Computed values

crystal, space group, system, functional, calculated minimum direct energy gap [eV], lab value
MgZnO2, P3m1, -1.5% biaxial strain in the (0001) plane, PBEsol, 1.247, "MgZnO2 (alloy, P63mc): band gap = 4.5 eV (film)"